First-principles data

At the r2SCAN+rVV10 level, Y₂Cu₂O₂(OH)SeS in #166 shows an atomic volume of 15 Å³/atom.
At the r2SCAN+rVV10 level, LuAgTe₂ in #113 shows an atomic volume of 28 Å³/atom.
According to r2SCAN meta-GGA, IrO in #131 has an atomic volume of 11 Å³/atom.
According to r2SCAN meta-GGA, Pa2ZrN3 in P63/mmc has an atomic volume of 14 Å³/atom.
According to r2SCAN meta-GGA, Cu₃S₂ in #113 has an atomic volume of 15 Å³/atom.
At the r2SCAN+rVV10 level, Ta2WSi4As2 in I4/mmm (no spin) shows an atomic volume of 15 Å³/atom.
At the r2SCAN meta-GGA level, OsSi₂P₄ in #7 shows an atomic volume of 16 Å³/atom.
At the r2SCAN meta-GGA level, Rb₂ZnSiTe₄ in #121 shows an atomic volume of 34 Å³/atom.
At the r2SCAN+U+rVV10 level, CuSiO₃ in #127 shows an atomic volume of 14 Å³/atom. Measurements on CuSiO3 (R-3) find a volume of 15.50 Å³/atom (diffraction).
According to HSE06 hybrid DFT, alpha-WO₃ in #129 has an atomic volume of 14 Å³/atom. As measured, it has a volume of 13.83 Å³/atom (diffraction).
At the r2SCAN meta-GGA level, Sr₅GdMg₆O₁₂ in #11 shows an atomic volume of 13 Å³/atom.
According to HSE06 hybrid DFT, Mg₂AlSiSe₄ in #164 has an atomic volume of 23 Å³/atom.
According to r2SCAN+rVV10, MgZnAs2 in P212121 has an atomic volume of 21 Å³/atom.
According to HSE06 hybrid DFT, La₃FeO₆ in #36 has an atomic volume of 16 Å³/atom.
According to r2SCAN+rVV10, KYThTiO₆ in #129 has an atomic volume of 14 Å³/atom.
According to HSE06 hybrid DFT, ordered Mg₀.₇₅Zn₁.₂₅PtO₄ in #10 has an atomic volume of 11 Å³/atom.
According to revTPSS, HfRu₈Si₇ in #221 has an atomic volume of 13 Å³/atom.
At the HSE06 hybrid DFT level, DyY₂In₃O₉ in #185 shows an atomic volume of 14 Å³/atom.
At the r2SCAN meta-GGA level, RaSnO₃ in #194 shows an atomic volume of 15 Å³/atom.
At the r2SCAN+U+rVV10 level, MnTa₂F₁₂ in #148 shows an atomic volume of 13 Å³/atom.
At the r2SCAN+rVV10 level, LiB in #194 shows an atomic volume of 11 Å³/atom.
At the r2SCAN+rVV10 level, GeSbO₃(AsO₄) in #2 shows an atomic volume of 14 Å³/atom.
At the r2SCAN meta-GGA level, YHf₂GaN in #63 shows an atomic volume of 18 Å³/atom.
According to r2SCAN+U, CuBe₂AlO₄ in #166 has an atomic volume of 8 Å³/atom.
According to r2SCAN+D4, Ti₂Nb₄N₃Cl₆ in #12 has an atomic volume of 17 Å³/atom.
According to GGA-PBEsol, AcNi2B2 in I4/mmm has an atomic volume of 14 Å³/atom.
According to r2SCAN meta-GGA, Pb₂Sc₄Ta₃N₆ in #160 has an atomic volume of 14 Å³/atom.
At the HSE06 hybrid DFT level, Ba3Lu(AsO4)3 in R3c shows an atomic volume of 19 Å³/atom.
At the r2SCAN+rVV10 level, CsGe₂SiP₃ in #12 shows an atomic volume of 25 Å³/atom.
At the r2SCAN meta-GGA level, Zr₃Ni₆Al₂ in #187 shows an atomic volume of 14 Å³/atom.
At the r2SCAN+rVV10 level, ordered Cs₁.₅Rb₁.₅In₃Sb₂Te₄ in #2 shows an atomic volume of 40 Å³/atom.
At the r2SCAN meta-GGA level, TlAgMgCdSe₄ in #7 shows an atomic volume of 28 Å³/atom.